Calculations on C40 CrSi2 (biaxial ε∥ = -0.75%, (0001) plane) with DFT (LDA) yield a lowest zone-centre optic mode frequency (negative when imaginary) of 213.4 cm^-1.

With DFT (PBE), we obtain for Ge1 Se1 Sn1 Te1 in Amm2 ((001) plane strained biaxially by -2.25%, remaining dimensions unchanged) a ΔE vs. the undeformed cell of 12.29 meV per atom and an average in-plane stress (σxx + σyy)/2 (tensile > 0) of -3.241 GPa.

Calculations on Bi1 Ca4 I5 in I4/mmm with PBE+D3(BJ) yield a lattice constant a of 6.261 Å, a unit-cell edge length c of 20.83 Å, a theoretical density of 4.083 g/cm3 and an average nearest-neighbor distance ⟨dNN⟩ of 3.108 Å.

Calculations on K1 Lu1 S2 in R-3m (pressurized to 2 GPa) with DFT (PBE) yield a (V − V0)/V0 of -3.959 %.

With DFT (PBE), we obtain for Cr3Si-type V3Pt (uniaxially strained by +1% along [001]) a volume of 14.0 Å³ per atom. As measured, unstrained V3Pt (Pm-3n) has a volume of 13.95 Å³/atom (diffraction).

Calculations on Cl3 K1 Na2 in Immm (uniaxially strained by +3% along [100]) with DFT (LDA) yield a volume of 23.3 Å³ per atom.

With SevenNet-l3i5 (machine-learned potential), we obtain for Mg5Zn2O7 in I4/mmm a Hill shear modulus of 88.40 GPa, a Young's modulus (Voigt–Reuss–Hill average) of 221.9 GPa, a C11 of 279.8 GPa, a C12 of 70.68 GPa, a C13 of 102.8 GPa and a C33 of 248.0 GPa.

With PET-MAD-S 1.6+D3(BJ) (machine-learned potential), we obtain for cubic perovskite CsCaCl3 (biaxial ε∥ = +3%, (110) plane) a ΔE vs. the undeformed cell of 8.444 meV per atom and an average in-plane stress (σxx + σyy)/2 (tensile > 0) of 1.379 GPa.

Calculations on In1 Li1 O2 in P63/mmc with DFT (PBEsol) yield a volume of 13.5 Å³ per atom.

Calculations on Cu1 Pt1 Sn2 in Pnnm (biaxial ε∥ = -1.5%, (001) plane) with DFT (PBE) yield a lattice constant a of 5.215 Å, a lattice parameter b of 7.003 Å, a unit-cell edge length c of 4.320 Å, a theoretical density of 10.44 g/cm3, an average nearest-neighbor distance ⟨dNN⟩ of 2.660 Å and a shortest center-to-vertex distance in the Pt coordination polyhedron of 2.607 Å.

With PBEsol0, we obtain for Ga1 O3 Sc1 in R32 a calculated minimum direct energy gap of 6.386 eV.

Calculations on Fe1 Mn1 O6 Y2 in P-6m2 (pressurized to 16 GPa) with PET-OMat-S (machine-learned potential) (remark: not the ground state) yield a volume of 11.8 Å³ per atom.

Calculations on C1 Ca1 F1 K1 O3 in P-6m2 with vdW-DF-cx yield an electron effective mass m* of 0.60 m_0.

With DFT (r2SCAN), we obtain for Bi1 Fe1 La1 O6 Sc1 in R3 (under uniaxial strain of +1.5% in the [0001] direction, other dimensions fixed) (remark: not the ground state) a maximum site-projected spin moment of 3.850 Bohr magnetons, a ΔE vs. the undeformed cell of 1.245 meV per atom and a uniaxial stress (+ tensile, − compressive) of 2.049 GPa.

Calculations on C1 N1 V2 in P-3m1 (without spin polarization) with DFT (PBEsol) yield a volume of 8.7 Å³ per atom.

Calculations on β-Mg2Si with DFT (LDA) yield a longitudinal acoustic velocity (polycrystalline average) of 7.704 km s⁻¹, a transverse wave speed cT in a polycrystalline solid of 4.817 km s⁻¹ and a ΘD (elastic) of 577.7 K. When it is measured, the Debye temperature is 450 K (300 K).

With DFT (PBE), we obtain for Ge1 S4 Si1 in I-4 a lowest zone-centre optic mode frequency (negative when imaginary) of 99.52 cm^-1, an average high-frequency dielectric constant of 5.478, a n∞ (orientational average) of 2.341 and a birefringence (ne − no) of 0.062.

Calculations on tetragonal LaOF in P4/nmm with PBEsol+SOC yield a volume of 15.5 Å³ per atom. Experiment gives it a volume of 16.32 Å³/atom (diffraction).

With revTPSS, we obtain for Ce1 Ge2 Pd2 in I4/mmm (pressurized to 8 GPa) an electronic DOS in a window of about ±0.2 eV centered on the Fermi energy of 1.171 states/eV per atom.

With DFT (PBEsol), we obtain for Hf4SiC in Imma an electronic DOS in a window of about ±0.4 eV centered on the Fermi energy of 0.589 states/eV per atom.

With DFT (LDA), we obtain for Se4 Ta1 Tl1 in P-6m2 an electronic DOS in a window of about ±0.2 eV centered on the Fermi energy of 0.840 states/eV per atom.

With DFT (PBE), we obtain for ellisite (Tl3AsS3) (pressurized to 4 GPa) a volume of 24.9 Å³ per atom. When Tl3AsS3 (R3m) at ambient pressure is measured, the volume is 26.41 Å³/atom (diffraction).

Calculations on Al4 Rh1 Ru3 in Im-3m with DFT (LDA) yield an electronic DOS in a window of about ±0.2 eV centered on the Fermi energy of 0.712 states/eV per atom.

With DFT (r2SCAN), we obtain for Bi4 Li12 O11 S1 in Amm2 (at the lattice parameters of Li12Au4SO11) an electronic DOS in a window of about ±0.4 eV centered on the Fermi energy of 0.216 states/eV per atom.